Calculated properties

orthorhombic Pb₂AsVO₆ in No. 25 | DFT (PBE) | DOS near EF (about ±0.2 eV): 0.227 states/eV per atom | spin polarisation near the Fermi level: 70.64 % | largest local spin magnetic moment μ_spin: 0.306 μB
hafnium diselenide, ultrathin sheet | HSEsol | EA: 4.85 eV
C54 TiSi2 in Fddd, at 3 GPa | WC | calculated E_gap: 0.00 eV; vs measured: TiSi2 (Fddd) at ambient pressure: band gap = 0 eV (a metal, no gap)
tetragonal ordered AgGa₀.₅Al₀.₅S₂ in No. 82, +0.8% biaxial strain in the (001) plane | r²SCANh+D4 | calculated E_gap: 2.65 eV
orthorhombic ordered Ta₀.₅Nb₀.₅P in No. 44 | DFT (PBEsol) | lowest optical phonon frequency at Γ (imaginary shown as negative): 163.7 cm^-1
orthorhombic LaHfCoAu in No. 38 | DFT (LDA) (remark: doubtful: it includes the strain energy of another functional's geometry) | ΔEf: -0.31 eV atom⁻¹
Zn3HgSe4 in Pm, -1.5% biaxial strain in the (010) plane, other dimensions held | DFT (PBEsol) | direction-averaged hole mass mh (harmonic mean): 0.160 m_0 | strain energy Es: 5.260 meV/atom | average in-plane stress (σxx + σyy)/2 (tensile > 0): -2.273 GPa
15R-silicon carbide in No. 160, +1.2% biaxial strain in the (0001) plane | Vashishta (force field) | mean atomic volume: 10.5 Å³/atom; vs measured: unstrained SiC (P3m1): volume = 10.34 Å³/atom (diffraction)
orthorhombic zinc selenite in No. 61 | DFT (PBEsol) | mean atomic volume: 13.4 Å³/atom; vs measured: volume = 13.40 Å³/atom (diffraction)
cubic indium in No. 229 | MS2 | DOS near EF (about ±0.2 eV): 0.447 states/eV per atom | mean Fermi speed: 15.79 10⁵ m/s
SnGe3O7 in C2 | HSE06@PBE | calculated direct band gap: 3.270 eV
trigonal ordered Sc₀.₅Ga₀.₅N in No. 156 | DFT (PBE) | static relative permittivity: 13.3